First-principles data

DD-r2SCANH with spin-orbit coupling gives Li2SrSiO4 (lithium strontium orthosilicate) (No. 152) an excess of the smallest direct bandgap over the fundamental bandgap at the DD-r2SCANH level of 0.21 eV. r2SCAN+rVV10 gives CsHgScSe3 (No. 11) a frequency of the lowest-lying optical mode of 30 1/cm, a highest Γ-point phonon frequency including LO–TO splitting of 272 1/cm, a total width of the hyperbolic bands of 157 1/cm and an ω_min of the polar optical modes of 30 1/cm. r2SCAN meta-GGA predicts that NbTcSb (No. 139) has a total magnetic moment per atom of 0.00 Bohr magnetons per atom. vdW-DF3-opt2 gives AgBr4 (No. 166) a total magnetic moment per atom of 0.00 Bohr magnetons per atom. r2SCAN meta-GGA gives CaPdP (No. 194) a ρ of 4.94 g cm⁻³, a decomposition energy (negative if stable) of 14 meV atom⁻¹, a crystal binding energy relative to isolated atoms of 4.31 eV atom⁻¹ and a N(E_F) of 0.59 per eV per atom. r2SCAN+rVV10 gives CsAuIBr2 (No. 139) an E_form of -0.94 eV atom⁻¹. a relaxation time of 10 fs in r2SCAN with spin-orbit coupling gives Y2CF2 (No. 166) (temperature: 600, doping: 20) a (S²σ)_max for electron doping (CRTA, τ = 10 fs, T = 600 K) of 43.6 μW/(cm K²) and a power factor S²σ at optimal hole doping at 600 K for a relaxation time of 10 fs of 58.5 μW/(cm K²). PBEsol, at 300 K with vibrations predicts that Yb2TlPb2 (No. 65) has a mean atomic volume at T = 300 K from the PBEsol functional with lattice vibrations of 27.68 Å³ per atom. vdW-DF3-opt2 predicts that LuSe2S (No. 63) has an atomic volume of 21.1 Å³ per atom. Experimentally, BiPO4 (P21/m) has a volume of 13.44 Å³/atom (diffraction). r2SCAN meta-GGA gives BiPO4 (bismuth orthophosphate) (No. 88) an atomic volume of 11.8 Å³ per atom. r2SCAN meta-GGA predicts that BaRu2B2 (No. 139) has an E_form of -0.36 eV atom⁻¹. Boltzmann equation in PET-MAD (on a structure that the potential relaxed and DFT didn't) predicts that Cs4ZnP2 (No. 166) (temperature: 300) has a phonon mean free path at 50% cumulative lattice thermal conductivity at 300 K (BTE, machine-learning potential) of 12.0 nm. HSE06+D3 predicts that Ba2O(CN2) (No. 166) has an atomic volume of 19.7 Å³ per atom. Measurements on RbTaCl6 (phase not stated) find a formation enthalpy of -1363.9 kJ/mol (single crystal, 298 K). r2SCAN+rVV10 predicts that RbTaCl6 (C2/c) has an E_form of -1.89 eV atom⁻¹. r2SCAN meta-GGA predicts that TeSeO4 (No. 4) has an electronic contribution to the dielectric constant of 4.92. r2SCAN meta-GGA gives NaLiSc2O4 (No. 166) an E_form of -3.16 eV atom⁻¹. r2SCAN+rVV10 gives half-Heusler ZrRhBi an electron density-of-states effective mass of 3.66 mₑ, a minimum directional electron effective mass of 1.29 mₑ, an electron effective mass in the heaviest direction of 1.29 mₑ, a splitting between the lowest and next conduction bands at the conduction band minimum of 0.38 eV, a hole DOS mass of 1.61 mₑ and a smallest principal effective mass of holes of 0.53 mₑ. In experiments on GaSe (phase not stated), the formation enthalpy is -161.2 kJ/mol. r2SCAN+rVV10 predicts that δ-GaSe (P63mc) has an E_form of -0.68 eV atom⁻¹. In experiments on IrO2 (tetragonal, P42/mnm), the density is 11.7 g/cm³ (298 K). vdW-DF3-opt2 predicts that IrO2 (iridium(IV) oxide) (No. 164) has a ρ of 10.56 g cm⁻³, a decomposition energy (negative if stable) of 293 meV atom⁻¹ and a N(E_F) of 0.96 per eV per atom. HSE06 hybrid DFT predicts that Cs4Cu3Cd5Sb15 (No. 146) has a calculated smallest direct gap of 1.08 eV. In experiments on Sr3SiO (Pnma), the volume is 25.54 Å³/atom (diffraction). HSE06 hybrid DFT gives Sr3SiO (C2221) an atomic volume of 25.8 Å³ per atom. r2SCAN meta-GGA gives Au2TlSb (No. 187) a ρ of 12.47 g cm⁻³, a decomposition energy (negative if stable) of 65 meV atom⁻¹, a crystal binding energy relative to isolated atoms of 2.90 eV atom⁻¹ and a N(E_F) of 0.36 per eV per atom. GGA-PBEsol predicts that LiGa2Al2 (I4/mmm) has a ρ of 3.62 g cm⁻³ and a N(E_F) of 0.19 per eV per atom. r2SCAN meta-GGA predicts that LiCaOsH6 (No. 119) has an atomic volume of 9.9 Å³ per atom.